Simulation summary

We ran r²SCAN on LuTa₃O₉ in P2₁ (no spin) and found that its formation energy is -3.29 eV atom⁻¹.

When YAlTeO6 in P-31c is calculated with Boltzmann equation in the hybrid HSE06, the proportion of lattice thermal conductivity due to interband phonon tunnelling at 300 K (Boltzmann transport, HSE06) is 2.66 %, the anisotropy factor κ_lat(max)/κ_lat(min) at T = 300 K from the BTE with the HSE06 hybrid functional is 1.31, the lowest principal lattice thermal conductivity κ_lat at T = 300 K with the HSE06 hybrid functional is 9.67 W/(m K), the average fractional linewidth Γ/ω at T = 300 K from the HSE06 phonon BTE is 0.90 % and the average κ_L at 300 K (HSE06, BTE) is 11.69 W/(m K).

We ran r²SCAN+rVV10 on In₄SnSe₄ in Pa3̄ and found that its theoretical density is 5.70 g/cm3, its ΔE vs. competing phases is -17 meV/atom and its cohesive energy is 3.36 eV atom⁻¹.

As measured, CsLaCdTe3 (Cmcm) has a volume of 39.28 Å³/atom (293 K, diffraction). We ran r²SCAN+rVV10 on CsLaCdTe₃ in Cmcm and found that its atomic volume is 39.3 Å³/atom.

We ran r²SCAN+rVV10 on Zn₃Al₂S₆ in R3 and found that its formation energy is -1.09 eV atom⁻¹.

We ran r²SCAN+rVV10 on Zn₄Se₃S in I4̄2m and found that its rigidity modulus is 31 GPa and its Young's modulus (Y) is 81 GPa.

When NaAg₂AsSe₄ in I4̄2m is calculated with r²SCAN+rVV10, harmonic, the r2SCAN minimum phonon frequency ω_min over cell-doubling modes (< 0 if imaginary) is -35 cm⁻¹, the max. phonon frequency at q = 0 (r2SCAN, without NAC) is 276 cm⁻¹, the r2SCAN frequency of the lowest optical mode at Γ (negative values denote imaginary frequencies) is -30 cm⁻¹, the highest frequency in the r²SCAN phonon dispersion is 286 cm⁻¹ and the frequency of the most unstable phonon mode from r2SCAN (negative, or 0 if all modes are stable) is -35 cm⁻¹.

When MgCu2-type ScNi₂ is calculated with r²SCAN, the product λ⟨ω²⟩ of EPC constant and mean square phonon frequency in r2SCAN, with any SOC correction is 112 meV² and the ω_log is 17.8 meV.

We ran a fit to the RPA's screening (on r²SCAN's bands) on karrooite (MgTi2O5) in Cmcm and found that its screening parameter is 1.39 Å⁻¹.

When Ba₂TeO₅ in Pnma is calculated with HSE, the theoretical band gap is 3.74 eV.

When Ba4Bi2O in I4mm is calculated with HSE, the atomic volume is 37.7 Å³/atom.

We ran r²SCAN on Li₂AgIn in F4̄3m and found that its transparency bandwidth above the lowest plasmon energy is 0.00 eV, its width of the spectral range with hyperbolic behavior is 0.00 eV, its CIELAB chroma C*_ab is 26, its lightness L* is 95, its a* (+ red, − green) is -8 and its b* value is 25.

Measurements on BiOF (zavaritskite, P4/nmm) find a refractive index of 2.213 (at 589 nm). When BiOF in Pbcm is calculated with an independent-particle absorption spectrum (r²SCAN, shifted to HSE06's gap), the theoretical absorption onset relative to the band gap is 0.64 eV, the birefringence Δn at 589 nm is 0.101 and the index of refraction at 589 nm is 2.17.

When the BaPd₄Bi₂(001) surface in I4/mcm is calculated with r²SCAN, the γ_surf is 0.78 J/m^2.

We ran r²SCAN on GaAlO₂ in Ima2 and found that its formation energy is -2.21 eV atom⁻¹.

When Ag₂CdSiSeS₃ in Cm is calculated with r²SCAN+rVV10, the rigidity modulus is 15 GPa and the Young's modulus (Y) is 42 GPa.

We ran G₀W₀@r²SCAN on MgAl₂GeN₄ in I4̄2m and found that its hole Fermi-surface complexity factor from one-shot GW is 4.3, its G0W0 hole effective mass along the lightest direction is 1.71 m_e, its one-shot GW effective mass of holes in the heaviest direction is 1.81 m_e, its assured hole complexity factor (G0W0) is 2.5 and its assured hole density-of-states effective mass (G0W0) is 3.26 m_e.

We ran r²SCAN+U on Li₂NiMn(PO₄)₂ in Pmc2₁ and found that its bulk modulus B_0 is 100 GPa.

We ran r²SCAN+rVV10 on La₃SnSi in Cmmm and found that its atomic volume is 30.8 Å³/atom.

When InSb₂Te₄ in R3̄m is calculated with r²SCAN+rVV10, with independent particles, the extinction coefficient k of the film at 193 nm is 1.47 and the optical constant n of the film at a wavelength of 193 nm is 1.19.

When NdB in Cmcm is calculated with rev-vdW-DF2, the theoretical density is 6.39 g/cm3, the ΔE vs. competing phases is 39 meV/atom and the DOS at E_F is 0.74 per eV per atom.

When Ba₃Ru₂O₉ in R3̄m is calculated with r²SCAN, the theoretical density is 6.53 g/cm3, the ΔE vs. competing phases is 15 meV/atom, the cohesive energy is 5.18 eV atom⁻¹ and the DOS at E_F is 0.48 per eV per atom.

When BaCdF₄ in Cmc2₁ is calculated with r²SCAN+rVV10, the bulk modulus B_0 is 49 GPa.

When Fe₂GeO₅ in P1̄ is calculated with r²SCAN+U, the lowest optical phonon frequency ω_opt(Γ) is 102 cm⁻¹.

When Ba3Sn2 in P4/mbm (temperature: 300) is calculated with r²SCAN (remark: without scattering by electrons or spins; metallic, and in good metals electrons carry most of the heat; the lattice part leaves out scattering by electrons, so may be too high), the max. principal κ_L (300 K, BTE, r2SCAN) is 0.90 W/(m K), the lattice contribution to the thermal conductivity at 300 K (directional average, single isotope per element, r2SCAN + BTE) is 0.90 W/(m K), the a-axis lattice thermal conductivity at 300 K (r2SCAN, phonon BTE) is 0.90 W/(m K), the component of the lattice thermal conductivity tensor along b at 300 K (DFT-r2SCAN, BTE) is 0.90 W/(m K) and the κ_ph ∥ c (300 K, BTE, r2SCAN) is 0.90 W/(m K).

When CuAlTe₂ in I4̄2d is calculated with r²SCANh, the optical permittivity ε_opt is 7.83, the lowest optical phonon frequency ω_opt(Γ) is 61 cm⁻¹ and the frequency of the highest optical mode at the Γ point (LO–TO splitting included) is 337 cm⁻¹.

We ran r²SCAN+rVV10 on orthorhombic CaTiO₃ in Pnma and found that its magnetic moment per atom is 0.00 μ_B/atom.

We ran DD-r²SCANH with spin-orbit coupling on reidite (ZrSiO4) in I41/a and found that its smallest vertical gap relative to the band gap E_g, both from DD-r2SCANH is 0.10 eV.

As measured, YGe2 (phase not stated) has a resistivity of 98 μΩ cm (298 K). When YGe₂ in Cmmm is calculated with phonons alone in r²SCAN, at 300 K, the electron λ_mfp (300 K, r2SCAN, any SOC correction applied) is 4.7 nm and the resistivity due to electron-phonon scattering at 300 K is 57.72 uOhm cm.

When the RbLuO₂(101̄4) surface in R3̄m is calculated with r²SCAN, the γ_surf is 0.59 J/m^2.

We ran r²SCANh on MgHg2Se3 in Imm2 and found that its atomic volume is 28.2 Å³/atom.

When Y2RuGe2 in C2/m is calculated with DFT-LDA, the theoretical density is 7.20 g/cm3 and the DOS at E_F is 0.64 per eV per atom.